Calculated properties

An antimony dopant on a molybdenum site (site 2 of 2) in WMo3S8 (space group P-6m2, No. 187) (1/12 substitution) was studied in PBE+D3(BJ), where its lattice parameter a equals 3.185 Å, its c equals 24.02 Å, its average distance from the dopant site to its 6 nearest neighbors equals 2.513 Å and its relative variation of the volume per atom equals 1.597 %.

A neutral aluminum monovacancy (next to 8 Al and 4 Mg) in MgAl2 (space group Cmcm, No. 63) (36-atom host supercell) was studied in DFT-PBE, where its mean outward relaxation of the nearest neighbours around the defect equals -0.023 Å and its maximum change in position of a host atom equals 0.208 Å.

Within DFT-PBEsol, RhPb2(1 0 1) (space group I4/mcm, No. 140) (film thickness 6.6 Å) is found to have a workfunction of 4.04 eV.

The (110) surface of LaPtGe (space group I41md) (7.6 Å film) was studied in DFT-PBEsol (remark: doubtful: it includes the strain energy of another functional's geometry), where its surface energy per unit area equals 1.14 J/m².

Ge substituting for Sn in delta-AuSn (space group P63/mmc) (1 in 16) was studied in DFT-PBEsol, where its lattice parameter a equals 4.314 Å, its c equals 5.539 Å, its average distance from the dopant site to its 6 nearest neighbors equals 2.773 Å and its relative variation of the volume per atom equals -0.910 %.

A sheet of PbBr2 (space group P63mc) (3 layers) was studied in HSE06@PBE, where its calculated direct band gap equals 3.470 eV. Measurements on bulk PbBr2 (Pnma) find a band gap of 4.23 eV (from exciton spectrum).

A sheet of O3I (space group P-1) (1 layer) was studied in PBE+D3(BJ), where its electron affinity χ equals 6.11 eV.

A silver dopant on a chromium site in CrF2 (space group P21/c, No. 14) (doped at 1 in 12, biaxially strained by -1.2% in the (100) plane) was studied in DFT-PBEsol, where its M_tot per cell equals 43 Bohr magnetons and its maximum atom-resolved spin moment equals 3.006 Bohr magnetons.

Within MACE-MPA-0 (machine-learned potential), VFeSb (space group F-43m) is found to have a volume of 16.2 A^3/atom.

Within DFT (LDA), B1 LiH(1 1 0) (film thickness 14.2 Å) is found to have an ionization energy of 4.46 eV.

Within DFT-r2SCAN, SnSi3 (space group P3m1) is found to have a calculated band gap E_g of 0.15 eV.

Within DFT (LDA), CdZn5TeS2Se3 (space group Cm, No. 8) is found to have a crystal density of 5.374 g/cm^3, a mean nearest-neighbor separation of 2.383 Å, a lattice parameter a of 19.67 Å, a unit-cell edge length b of 3.966 Å, a c of 6.922 Å and an angle β between the conventional lattice vectors a and c of 96.75 degrees.

Within rev-vdW-DF2, ScAl5N6(0 1 0) (space group C2/m, No. 12) (film thickness 13.2 Å) (remark: doubtful: it includes the strain energy of another functional's geometry) is found to have a surface energy per unit area of 3.63 J/m².

Within DFT-PBE, Cs6O2ICl (space group P-6m2) is found to have a maximum phonon frequency at Γ (simulation cell) of 304.6 cm-1.

RuCoSi2(0 0 1) (space group P21, No. 4) (film thickness 4.6 Å) was studied in PET-OMat-S (machine-learned potential), where its surface energy per unit area equals 1.94 J/m².

Within DFT (LDA), Ge9Si (space group R3m, No. 160) is found to have a calculated E_LUMO − E_HOMO of 0.057 eV.

CsFeSe2 (space group Immm, No. 71) was studied in DFT (LDA), where its mean density of states in a window of roughly ±0.4 eV centred on E_F equals 0.668 states/eV per atom and its maximum atom-resolved spin moment equals 2.366 Bohr magnetons.

An iodine dopant on a tellurium site (next to 3 Mn) in MnBi2Te4 (space group R-3m, No. 166) (1/16 substitution) was studied in PBE+D3(BJ) (remark: doubtful: the moment doesn't fit the electron count, so bands are partly filled on this k-mesh), where its M_tot per cell equals 19.52 Bohr magnetons and its maximum atom-resolved spin moment equals 4.101 Bohr magnetons.

The (10-10) surface of wurtzite MgO (space group P63mc) (14.3 Å film) was studied in LAK (remark: doubtful: it includes the strain energy of another functional's geometry), where its surface energy per unit area equals 1.52 J/m². Measurements on MgO (Fm-3m) find a mean surface energy of 1 J/m² (298 K, in vacuum or inert gas).

Within PET-OMAD-S (machine-learned potential), ScYAlN3 (space group Cc, No. 9) is found to have a polycrystalline shear modulus in the Voigt-Reuss-Hill approximation of 51.50 GPa, an isotropic Young's modulus in the Voigt–Reuss–Hill (VRH) scheme of 138.2 GPa and a maximum phonon frequency at Γ (simulation cell) of 699.6 cm-1.

A neutral Hf vacancy in a sheet of HfO2 (36-atom cell) was studied in DFT-PBE, where its M_tot per cell equals 4 Bohr magnetons and its maximum atom-resolved spin moment equals 0.276 Bohr magnetons.

Within DFT-PBEsol, InGaBi2(0 0 1) (space group P-4m2, No. 115) (film thickness 9.6 Å) is found to have a mean nearest-neighbor separation of 2.976 Å, a separation of the film's two opposite outermost atomic planes of 8.314 Å and a shortest interatomic distance of 2.949 Å.

Within MS2, RuTi (space group R-3m, No. 166) is found to have a mean density of states in a window of roughly ±0.4 eV centred on E_F of 0.245 states/eV per atom.

Ni4GeSi3 (space group R3, No. 146) was studied in DFT-PBE, where its mean density of states in a window of roughly ±0.4 eV centred on E_F equals 0.388 states/eV per atom.

Within vdW-DF2, a sheet of WMoO6 (space group Amm2) (1 layer) is found to have a calculated band gap E_g of 0.00 eV.

A neutral silicon monovacancy (next to 3 Pd, 2 Pt, 5 Si and 3 Ti) in Ti3Pt2Pd3Si8 (space group Pm, No. 6) (32-atom host supercell) was studied in DFT-r2SCAN, where its mean density of states in a window of roughly ±0.4 eV centred on E_F equals 0.460 states/eV per atom.

Within DFT-PBEsol, a tellurium dopant on a sulfur site in chalcopyrite AgAlS2 (space group I-42d, No. 122) (1/16 substitution) is found to have a lattice parameter a of 5.671 Å, a c of 10.53 Å, an average distance from the dopant site to its 4 nearest neighbors of 2.642 Å and a relative variation of the volume per atom of 2.339 %.

Within HSE06@PBE, SrGaSiH(11-20) (space group P3m1, No. 156) (film thickness 8.4 Å) is found to have an ionization energy of 4.21 eV.

Within DFT-PBEsol, a neutral silicon monovacancy (site 1 of 2) in NiSi3P4 (space group I-42m, No. 121) (32-atom host supercell) is found to have a mean outward relaxation of the nearest neighbours around the defect of -0.205 Å and a maximum change in position of a host atom of 0.218 Å.

Within DFT-PBEsol, PbSi5(1 1 0) (space group C2/m, No. 12) (film thickness 7.8 Å) is found to have a mean nearest-neighbor separation of 2.411 Å, a separation of the film's two opposite outermost atomic planes of 7.074 Å and a shortest interatomic distance of 2.324 Å.

The (11-20) surface of InGaAsSb (space group R3m) (4.4 Å film) was studied in DFT-PBE, where its electron affinity χ equals 3.77 eV.

MgZnO2 (space group R3m, No. 160) was studied in DFT-PBEsol, where its calculated direct band gap equals 1.678 eV. As measured, MgZnO2 (alloy, P63mc) has a band gap of 4.5 eV (film).